Computed values

| Formula | Symmetry | Case | Theory | Remark | Result | experiment |
|---|---|---|---|---|---|---|
| bulk Janus 3R-MoSSe | - | -2% (0001) biaxial strain | MACE-MPA-0+D3(BJ) (machine-learned potential) | without LO-TO splitting | top zone-centre optical mode 441 cm⁻¹ | MoSSe (Janus 2H-type monolayer, P3m1): highest zone-centre phonon 441 cm⁻¹ (monolayer, 298 K, Raman) |
| zinc-blende Sn0.5Ge0.5 | - | - | DFT (PBE) | without LO-TO splitting | top zone-centre optical mode 216 cm⁻¹ | - |
| K2SeBr6 | No. 225 | - | DFT (PBEsol) | - | formation energy -1.1 eV atom⁻¹ | - |
| NiPt8Fe7 | No. 65 | pressurized to 4 GPa | LDA (VWN) | - | net spin moment 1.4 μB per atom | - |
| Sn6S | No. 163 | - | rev-vdW-DF2 | - | D_calc 6.723 g/cm^3; mean nearest-neighbour distance 2.867 angstrom; unit-cell edge length a 6.292 angstrom; c-axis length 10.73 angstrom; average distance from the S site to its 6 nearest neighbors 2.867 angstrom | - |
| WTa5N3 | No. 8 | - | r2SCAN meta-GGA | - | density of states within about 0.2 eV of the Fermi energy 0.424 states/eV per atom | - |
| ordered Ge0.1875Si0.8125 | No. 8 | -0.8% (001) biaxial strain | DFT (PBEsol) | - | computed direct gap Eg,dir 0.826 eV | - |
| NbSe2 | - | sheet, uniaxial strain εxx = +1%, x ∥ shortest lattice vector | DFT (PBE) | without LO-TO splitting | top zone-centre optical mode 296 cm⁻¹ | - |
| ZrGeO4 | No. 65 | +2% strain applied along the [100] axis | DFT (PBEsol) | - | lowest q = 0 optical phonon frequency ν_opt (minus sign if imaginary) 136.9 cm⁻¹ | - |
| Ge2SbAlS5 | No. 156 | - | rev-vdW-DF2 | - | hole eff. mass (directional harmonic avg.) 1.019 mₑ | - |
| GeP | - | sheet | DFT (PBEsol) | - | conduction band minimum below the vacuum level 4.0 eV | - |
| GaAlSb2 | Cm | - | DFT (PBE) | - | density of states within about 0.2 eV of the Fermi energy 0.407 states/eV per atom | - |
| Zr2HfN3 | No. 164 | -2.4% strain applied along the [11-20] axis | r2SCAN meta-GGA | - | atomic volume 12 Å^3/atom | - |
| ordered CdSe0.2Te0.8 | No. 82 | +4.5% strain applied along the [110] axis | bond-order (force field) | - | atomic volume 33 Å^3/atom | - |
| V4ZrN5 | No. 166 | - | GFN1-xTB (tight binding) | doubtful: it relaxed to a cell whose proportions differ from the given one's by over 8% | elastic stiffness constant C44 65.69 GPa; ν_VRH 0.306; polycrystalline longitudinal sound velocity 6.480 km s⁻¹; S-wave velocity of the polycrystalline material 3.426 km s⁻¹; Debye temperature ΘD from the average sound velocity 555.0 K | - |
| ordered Hf0.25Zr0.25Ti0.5N | No. 8 | -1.5% strain applied along the [010] axis | r2SCAN meta-GGA | - | computed Eg 0.0 eV | - |